Within MACE-MPA-0 (machine-learned potential), ordered Cd2In0.5Ga0.5O3 (P2/m, monoclinic) is found to have a heat of formation of -1.17 eV per atom. Within PET-MAD-S 1.6 (machine-learned potential), Pb6SeTe5 (P2/m, monoclinic) (remark: without LO-TO splitting) is found to have a maximum zone-center phonon frequency (no LO-TO splitting) of 114 cm⁻¹. Mo2S2SeTe (P3m1) was studied in GW (G0W0 from PBE), where its calculated bandgap equals 0.74 eV. SiO2 (silicon(IV) oxide) (P6_222, hexagonal) (-2% isotropic strain within the (0001) plane) was studied in GLLB-SC, where its calculated lowest direct bandgap equals 9.678 eV. When unstrained SiO2 (P42/mnm) is measured, the optical gap is 8.75 eV (single crystal, 290 K, optical absorption threshold). Within PBE, CsCl-type ScAl (-1.2% isotropic strain within the (001) plane) is found to have a calculated bandgap of 0.00 eV. Pb3HfZr2O9 (P3m1, trigonal) (biaxially strained by +3% in the (0001) plane, cell otherwise fixed) was studied in SevenNet-l3i5 (machine-learned potential), where its E_strained − E_unstrained equals 23.49 meV per atom and its direction-averaged in-plane stress σ_ip (positive for tension) equals 7.779 GPa. CoBN2 (P-6m2) (on the lattice of FeBN2) was studied in WC, where its electronic DOS g(E_F) equals 0.393 states/eV per atom and its mean magnitude of the group velocity on the Fermi surface equals 5.596 10⁵ m/s. FeNbSe4 (P2/m, monoclinic) (pressurized to 3 GPa) was studied in rev-vdW-DF2, where its total magnetic moment per atom equals 0.11 Bohr magnetons per atom. ScAl2N3 (P3m1, trigonal) (lattice fixed to that of GaAl2N3) was studied in HSE06, where its calculated lowest direct bandgap equals 4.309 eV. W3S5Se (Cm, monoclinic) (+1% isotropic strain within the (001) plane) was studied in PBE+D3(BJ) (remark: without LO-TO splitting), where its maximum zone-center phonon frequency (no LO-TO splitting) equals 419 cm⁻¹. Within PW91, ordered ZnSn0.5Si0.25Ge0.25N2 (P1, triclinic) (-2% isotropic strain within the (001) plane) is found to have an electron effective mass of 0.16 mₑ. CuO2 (copper dioxide) (Cmcm, orthorhombic) was studied in PBE+D3(BJ), where its calculated bandgap equals 0.00 eV. Within PBE0, Ba2LaRuO6 (P-1, triclinic) is found to have a largest local spin magnetic moment μ_spin of 1.718 μ_B. Experimentally, it has an ordered moment of 1.96 μB (powder, for Ru, neutron diffraction). Within HSE06@PBE, MgSiAs2 (magnesium silicon arsenide) (Pna2_1, orthorhombic) is found to have a calculated lowest direct bandgap of 2.267 eV. Measurements on MgSiAs2 (I-42d) find an optical gap of 1.83 eV (at an unstated temperature). ordered NiSi0.25Ge0.75 (Pm, monoclinic) (biaxially strained by +2% in the (001) plane, cell otherwise fixed) was studied in LDA, where its density of states within about 0.2 eV of the Fermi energy equals 0.328 states/eV per atom. ordered Sn0.5Si0.5Se2 (C2, monoclinic) was studied in SCAN, where its electron effective mass equals 0.44 mₑ.